First-principles data

HSE06+D3(BJ) predicts that trigonal MgGeN₂ (magnesium germanium nitride) [P3m1, #156] has a calculated minimum direct band gap of 1.450 eV. In experiments on MgGeN2 (Pna21), the band gap is 4.28 eV (film, optical transmittance).
revPBE predicts that CaFe2S4 [I41/amd] (at 3 GPa) has a net magnetization of 0.00 μ_B/atom.
SCAN gives tetragonal N₂NbRu [P4/mmm, #123] (at 12 GPa) a calculated band gap of 0.00 eV.
MEAM (force field) gives tetragonal CSi₃ [P4̄m2, #115] (+2.25% shear strain between [100] and [001]) a strain energy of 2.068 meV per atom and a σ_shear of 1.931 GPa.
PBEsol predicts that tetragonal O₆PbSnTi₂ [P4mm, #99] has a lowest zone-centre optic mode frequency (negative when imaginary) of 76.15 cm-1, an average high-frequency dielectric constant of 6.926, a long-wavelength index of refraction (isotropic average) of 2.632 and a birefringence n∥ − n⊥ relative to the optic axis of -0.068.
PET-OMat-S+D3(BJ) (machine-learned potential) gives trigonal S₇SeSn₂V₂ [P3m1, #156] a VRH shear modulus G of 22.64 GPa, a modulus of elasticity (Hill average) of 56.71 GPa, a C11 of 114.2 GPa, a C12 of 28.58 GPa, a C13 of 14.76 GPa and a C33 of 42.31 GPa.
PET-MAD-S 1.6 (machine-learned potential) predicts that trigonal AlAs₃GaIn [P3m1, #156] has a formation energy of -0.46 eV atom⁻¹.
vdW-DF predicts that ScInAlGaO6 [R3] (-2.25% biaxial strain in the (0001) plane, other dimensions held) (remark: doubtful) has a directional harmonic mean hole mass ⟨1/mh*⟩⁻¹ of 2.027 mₑ.
r2SCAN predicts that hexagonal Cd₂MgS₃ [P6₃mc, #186] has a volume per atom of 24.5 Å³ per atom.
BLYP predicts that rhombohedral CrMoN₃W [R32, #155] has a net magnetization of 0.26 μ_B/atom.
PBEsol predicts that orthorhombic B₂CoNi₃ [Fmm2, #42] has a net magnetization of 0.14 μ_B/atom.
PBE predicts that wurtzite MgTe [P63mc] (+0.8% biaxial strain in the (11-20) plane) has a volume per atom of 34.7 Å³ per atom. As measured, unstrained MgTe (P63mc) has a volume of 33.00 Å³/atom (diffraction).
GFN1-xTB (tight binding) gives orthorhombic HfO₈Ti₃ [Immm, #71] (+0.75% uniaxial strain along [010]) a directional harmonic mean hole mass ⟨1/mh*⟩⁻¹ of 0.803 mₑ, a strain energy of 0.415 meV per atom and a stress along the uniaxial loading direction (positive for tension) of 1.835 GPa.
r2SCAN predicts that Y2Ga3N5 [I4/mmm] (remark: without LO-TO splitting) has a highest optical phonon frequency at Γ of 807 cm-1.
PBE gives cubic perovskite cesium germanium bromide a calculated band gap of 0.74 eV.
PET-OMAD-S (machine-learned potential) predicts that SiGe [I-4m2] (-0.8% biaxial strain in the (001) plane) has a lowest zone-centre optic mode frequency (negative when imaginary) of 79.83 cm-1.
PBEsol predicts that tetragonal Ru₂TaTi [P4/mmm, #123] (-1% biaxial strain in the (001) plane) has a Fermi-surface average of vF of 3.592 10⁵ m/s, a strain energy of 2.997 meV per atom and an average in-plane stress (tensile positive) of -3.327 GPa.
PBEsol gives Fe2Co3Pd3 [P4mm] a DOS within ~0.2 eV of EF of 0.764 states/eV per atom, an electron spin polarization in an energy window around EF of -60.22 % and a max. atomic spin moment ms of 2.974 μB.
PBEsol+SOC predicts that tetragonal NbRu₂Ta [P4/mmm, #123] (remark: doubtful: it includes the strain energy of another functional's geometry) has a formation energy of -0.24 eV atom⁻¹.
MACE-MPA-0 (machine-learned potential) gives tetragonal NaSb [P4/mmm, #123] a lowest zone-centre optic mode frequency (negative when imaginary) of 95.76 cm-1.
r2SCAN predicts that hexagonal B₄LaRu₆Th [P6/mmm, #191] (-1% biaxial strain in the (10-10) plane) has a volume per atom of 13.4 Å³ per atom.
PET-OMat-S (machine-learned potential) gives trigonal B₃GaN₂P₂ [P3m1, #156] (remark: doubtful: it includes the strain energy of another functional's geometry) a formation energy of 0.13 eV atom⁻¹.
PET-OMat-S (machine-learned potential) gives Cu2BiS3 [P21/c] a lowest zone-centre optic mode frequency (negative when imaginary) of 31.09 cm-1.
PBE gives rhombohedral AlGa₂InO₆ [R3, #146] (-0.75% biaxial strain in the (0001) plane) a calculated minimum direct band gap of 2.539 eV.